Simulation summary

GaNi2V(110) in P4/mmm, 3.7 Å thick
functional: DFT-r2SCAN
work function Φ: 4.5 eV

ZrO2(010) in C2/m, 10.4 Å thick
functional: DFT (LDA)
theoretical lowest direct bandgap: 3.239 eV
observed: bulk ZrO2 (monoclinic, P21/c): smallest direct gap 5.3 eV (electron energy loss spectroscopy)

In3Au2Sb2P3 in Cm
functional: MACE-MPA-0 (machine-learned potential)
remark: doubtful: the cell and its end members may not have kept one structure
enthalpy of mixing ΔH_mix from the C2/m end members In3Au2Sb5 and In3Au2P5: 7.774 meV atom⁻¹

Al2GaIn3As6 in Pm, Ge-for-Al substitution (site 2 of 2), on 1 of 4 sublattice sites
functional: DFT-HSE06
remark: doubtful: it includes the strain energy of another functional's geometry
substitution energy: 2.0 eV